DFT results

- rhombohedral Al₂AsP (R3m): PET-OMAD-S (machine-learned potential) arithmetic mean of the Voigt and Reuss shear moduli 38.70 GPa, Young's modulus (Voigt–Reuss–Hill average) 99.20 GPa, elastic constant C11 136.1 GPa, elastic constant C12 50.92 GPa, elastic constant C13 41.28 GPa, elastic constant C33 142.4 GPa
- PbPtF6 (R-3m): PW91 calculated band gap 1.84 eV
- Zn5C2Te (P-62m), -3% biaxial strain in the (0001) plane, other dimensions held: PBE (remark: without LO-TO splitting) highest optical phonon frequency at Γ 765 cm-1
- orthorhombic NbO₁₀PTa₂ (Pmm2): PET-OMat-S+D3(BJ) (machine-learned potential) atomic volume 11.7 Å³ per atom
- orthorhombic AuBiF₄ (Cmmm): r2SCAN+D3(BJ) CBM effective mass 0.67 m_e
- cubic hafnium dioxide (Fm-3m): MACE-MPA-0 (machine-learned potential) B_0 248 GPa; vs lab value: HfO2 (PbCl2 type, Pnma): bulk modulus 340 GPa
- orthorhombic AsIn₃PSb (Imm2): AM05 atomic volume 29.5 Å³ per atom
- Au₂SO₄ (aurous sulfate), two-dimensional structure: BLYP ionization potential (IP) 5.76 eV
- kappa-AlCFe₃: PBEsol total magnetic moment per atom 0.60 μ_B/atom
- InSb (indium(III) antimonide), P = 2 GPa: PET-OMat-S+D3(BJ) (machine-learned potential) atomic volume 33.5 Å³ per atom; vs lab value: InSb (F-43m) at ambient pressure: volume 34.12 Å³/atom (diffraction)
- monoclinic CdTe₄Zn₃ (Cm), -2.25% (001) biaxial strain: PBEsol CBM effective mass 0.08 m_e
- tetragonal Au₂Mn (I4/mmm), +1.6% (001) biaxial strain: optB86b-vdW total magnetic moment per atom 1.33 μ_B/atom; vs lab value: unstrained Au2Mn (I4/mmm): saturation moment per atom 1.16 μB (in a saturating field, field-induced ferromagnetic state, above 20 kOe)
- hexagonal close-packed zinc metal, under uniaxial strain of +1% in the [0001] direction: PBE+D3(BJ) calculated band gap 0.00 eV; vs lab value: unstrained Zn (P63/mmc): band gap 0 eV (a metal, no gap)
- orthorhombic CoRu₃ (Immm): PET-OMat-S (machine-learned potential) atomic volume 13.3 Å³ per atom
- monoclinic GeMgN₄SiSn (Cm), +2% (001) biaxial strain: r2SCAN atomic volume 13.0 Å³ per atom
- W2Mo5 (C2/m): EAM (force field) atomic volume 15.8 Å³ per atom
- trigonal HfS₄Zr (P-3m1), -0.8% (0001) biaxial strain: LDA strain energy 1.563 meV atom⁻¹, mean in-plane stress σ_∥ (positive = tensile) -1.412 GPa
- orthorhombic B₂CoNi (Amm2): RPBE calculated band gap 0.00 eV
- BNO₂, two-dimensional structure, +0.5% in-plane uniaxial strain perpendicular to the shortest lattice vector: rev-vdW-DF2 (remark: doubtful) ionization potential (IP) 7.81 eV
- orthorhombic Ba₃Hf₂O₉Zr (Cmmm): LDA+U calculated band gap 3.31 eV
- Ag3CuIn8 (C222), -0.8% uniaxial strain along [100]: r2SCAN D(E) averaged from about 0.4 eV below to about 0.4 eV above E_F 0.349 states/eV per atom, uniaxial stress σ (positive in tension) -0.374 GPa
- monoclinic CoNi₂PtSi₄ (Pm), +2% (010) biaxial strain: PBE atomic volume 13.0 Å³ per atom
- monoclinic NiPdSi₂ (P2₁), ε_biax = +4.5% in the (100) plane, all other strains zero: PBEsol calculated band gap 0.00 eV
- orthorhombic MoO₉W₂ (Cmmm), +2% (001) biaxial strain: PBEsol calculated min. direct gap 0.860 eV
- B2 NiGa (Pm-3m), -1% biaxial strain in the (110) plane: SevenNet-0 (machine-learned potential) softest optical mode frequency at q = 0 (negative if unstable) 177.6 cm-1
- tetragonal BaMoO₈SrW (I-4), using the BaCaMoWO₈ cell parameters: PBEsol calculated band gap 3.91 eV
- rock salt zirconium mononitride: r2SCAN atomic volume 12.0 Å³ per atom; vs lab value: volume 11.99 Å³/atom (diffraction)
- trigonal MgO₂Zn (P3m1), under uniaxial strain of -1% in the [0001] direction: HSE06@PBE calculated min. direct gap 3.607 eV; vs lab value: MgO2Zn (alloy, P63mc): band gap 4.5 eV (film)
- Mg2Zn3O5 (R3m), -1% biaxial strain in the (10-10) plane: rigid-ion Morse (force field) atomic volume 11.7 Å³ per atom
- tetragonal Se₅Sn₄Zn (I4/mmm): MACE-MPA-0 (machine-learned potential) atomic volume 27.6 Å³ per atom
- Pb2TiRuO6 (Fm-3m), on the lattice of Ba2TiRuO6: PBE average nearest-neighbor distance ⟨d_NN⟩ 2.174 angstrom, avg. NN distance at the Pb site (12 neighbors) 2.844 angstrom
- orthorhombic Pb₂STe (Pmmn): PBEsol atomic volume 29.5 Å³ per atom